Computed values

Formula  Symmetry  Case  Theory  Result  expt.
face-centered cubic iridium(111) surface  -  film 11.2 angstroms in thickness  DFT-r2SCAN  E_vac − EF 5.55 eV  work function = 5.76 eV (fcc, (111) face, listed as experimental)
Al10As2P3Sb5  Pm  -  DFT-PBEsol  average distance from Sb to its 4 nearest neighbors 2.626 Å; average distance from P to its 4 nearest neighbors 2.415 Å  -